First-principles data

compound, symmetry, case, method, computed largest gap near E_F [eV], computed E_LUMO − E_HOMO [eV], experiment
BaTiO3, Pm, "neutral Li interstitial, 30-atom cell", PBE, 2.014, 0.000, undoped BaTiO3 (P4mm): band gap = 3.2 eV
WSTe, -, nanosheet, PBE, 1.226, 1.226, -